Simulation summary

According to DFT (PBE), Sn3N4 (I-43d, no. 220) has a volume per atom of 15.4 Å^3/atom.
According to vdW-DF-cx, HfTi2PbO6 (R32, no. 155) (remark: doubtful: it includes the strain energy of another functional's geometry) has a formation enthalpy of -2.75 eV atom⁻¹.
According to PET-MAD-S 1.6 (machine-learned potential), ordered CdS0.375Se0.625 (C2/m, no. 12) (remark: without LO-TO splitting) has a maximum zone-center phonon frequency (no LO-TO splitting) of 230 cm-1.
At the PET-OMat-S (machine-learned potential) level, Ta3C2Si (P63/mmc) (-1% biaxial strain in the (0001) plane) shows a volume per atom of 12.8 Å^3/atom.
At the SCAN level, Sn3SSe2 (P-3m1) shows a lowest Γ-point phonon frequency excluding acoustic modes (imaginary reported as negative) of -88.67 cm-1.
At the PBE+D3(BJ) level, ordered In0.5Ga0.5Se0.5Te0.5 (R3m, no. 160) (remark: without LO-TO splitting) shows a maximum zone-center phonon frequency (no LO-TO splitting) of 250 cm-1.
According to DFT (LDA), AlGa2ScIn2N6 (Cm, no. 8) (uniaxially strained by +1% along [001]) has an effective mass of electrons of 0.20 m_0.
According to LAK, Ta5CN4 (R-3m, no. 166) (pressure: 4.5 GPa) has a calculated band gap of 0.00 eV.
At the DFT (PBE) level, phenacite-type Ge3N4 (remark: doubtful: it includes the strain energy of another functional's geometry) shows a formation enthalpy of -0.02 eV atom⁻¹. In experiments on Ge3N4 (phase not stated), the formation enthalpy is -68.2 kJ/mol (298 K).
According to HSE06@PBE, beta-Si3N4 (+2.4% equibiaxial strain in (0001)) has a calculated band gap of 5.66 eV. Experiment gives unstrained Si3N4 (amorphous) a band gap of 5.0 eV (approximate value).
According to BLYP, wurtzite Si0.5Ge0.5 (remark: without LO-TO splitting) has a maximum zone-center phonon frequency (no LO-TO splitting) of 381 cm-1. As measured, Si0.5Ge0.5 (diamond-type random alloy, Fd-3m) has a highest zone-centre phonon of 490 cm⁻¹ (film, 300 K, Raman scattering).
According to DFT (PBEsol), Nb3Ru2N5 (R-3m, no. 166) (pressure: 12 GPa) has an electronic density of states near the Fermi level (within about 0.2 eV) of 0.354 states/eV per atom.
At the DFT (PBEsol) level, CoH (Fm-3m, no. 225) (remark: without LO-TO splitting) shows a maximum zone-center phonon frequency (no LO-TO splitting) of 745 cm-1.
At the DFT (PBEsol) level, ordered Mg0.25Zn0.75O (P3m1, no. 156) (biaxially strained by -3.6% in the (0001) plane, cell otherwise fixed) shows a calculated band gap of 1.18 eV. Measurements on Mg0.25Zn0.75O (alloy, wurtzite, P63mc) find a band gap of 3.8 eV (film, 300 K, optical absorption).
According to DFT (LDA), B1 VC (-2% equibiaxial strain in (001)) has a volume per atom of 8.3 Å^3/atom. As measured, unstrained VC (Fm-3m) has a volume of 9.14 Å³/atom (diffraction).
At the DFT (PBEsol) level, cubic TiSrO3 (Pm-3m, no. 221) (+2% equibiaxial strain in (001)) (remark: doubtful) shows an E_strain of 10.33 meV/atom.
At the r²SCAN+D3(BJ) level, 2H-SnS2 (P-3m1, no. 164) shows a volume per atom of 22.9 Å^3/atom.
At the DFT (PBEsol) level, Mo3Ti3C2N4 (P-3m1, no. 164) shows a formation enthalpy of -0.71 eV atom⁻¹.
According to DFT (LDA), Ni2CoPd (F-43m, no. 216) (remark: doubtful: it includes the strain energy of another functional's geometry) has a formation enthalpy of 0.24 eV atom⁻¹.
According to mBJ, Mg4Cd3O7 (Imm2, no. 44) (uniaxially strained by -0.5% along [010]) has a calculated minimum direct band gap of 2.986 eV.
At the DFT (PBE) level, B2NP (R3m, no. 160) (-1% equibiaxial strain in (0001)) shows a calculated band gap of 0.30 eV.
At the DFT (PBE) level, L11 NiCu (R-3m) (+2% biaxial strain in the (0001) plane) (remark: doubtful) shows an electronic density of states near the Fermi level (within about 0.2 eV) of 0.885 states/eV per atom and a DOS spin polarization near EF of -24.95 %.
At the PET-OMAD-S+D3(BJ) (machine-learned potential) level, cubic perovskite CdCsF3 (Pm-3m, no. 221) (-1.6% equibiaxial strain in (001)) shows a volume per atom of 17.0 Å^3/atom.
According to DFT (LDA), ordered Ga0.5Al0.5Sb0.25As0.75 (Cm, no. 8) (+2.25% equibiaxial strain in (010)) has a calculated band gap of 0.00 eV.
At the DFT (PBEsol) level, ordered Ba0.5Sr0.5ZrO3 (Fm-3m, no. 225) (constrained to the BaSrTi2O6 lattice) shows a Poisson's ratio (Hill) of 0.311, a longitudinal wave velocity of the polycrystalline aggregate of 8.568 km/s, a shear sound speed (polycrystalline) of 4.489 km/s and a Debye temperature from elastic constants of 649.5 K.
At the PBE+SOC level, a sheet of YCl (+2.4% biaxial strain in its plane) shows a calculated band gap of 0.00 eV.
According to DFT (PBEsol), M'-type TaLuO4 (uniaxially strained by +1% along [010]) has a volume per atom of 11.9 Å^3/atom. When unstrained TaLuO4 (P2/c) is measured, the volume is 11.92 Å³/atom (diffraction).
According to DFT (LDA), PdCo (P-6m2, no. 187) has an electronic density of states near the Fermi level (within about 0.2 eV) of 1.069 states/eV per atom, a mean Fermi velocity ⟨vF⟩ of 3.264 10⁵ m/s, a DOS spin polarization near EF of -73.59 % and a maximum site-projected spin moment of 1.830 μB. When PdCo (phase not stated) is measured, the ordered moment is 2 μB (for Co, neutron diffraction).
According to WC, WO3 (Pm-3m, no. 221) has a volume per atom of 13.9 Å^3/atom. In experiments on WO3 (P21/c), the volume is 13.24 Å³/atom (diffraction).
According to PET-OMat-S (machine-learned potential), VZr2N3 (P-3m1, no. 164) has a C44 of 161.0 GPa, a Poisson's ratio (Hill) of 0.275, a longitudinal wave velocity of the polycrystalline aggregate of 7.653 km/s, a shear sound speed (polycrystalline) of 4.264 km/s and a Debye temperature from elastic constants of 634.3 K.
At the DFT (r2SCAN) level, CuRh (P3m1, no. 156) shows an electronic density of states near the Fermi level (within about 0.2 eV) of 0.990 states/eV per atom and a mean Fermi velocity ⟨vF⟩ of 3.600 10⁵ m/s.
According to DFT (PBEsol), NbTaCN (P-6m2, no. 187) (+2% equibiaxial strain in (0001)) has a calculated band gap of 0.00 eV.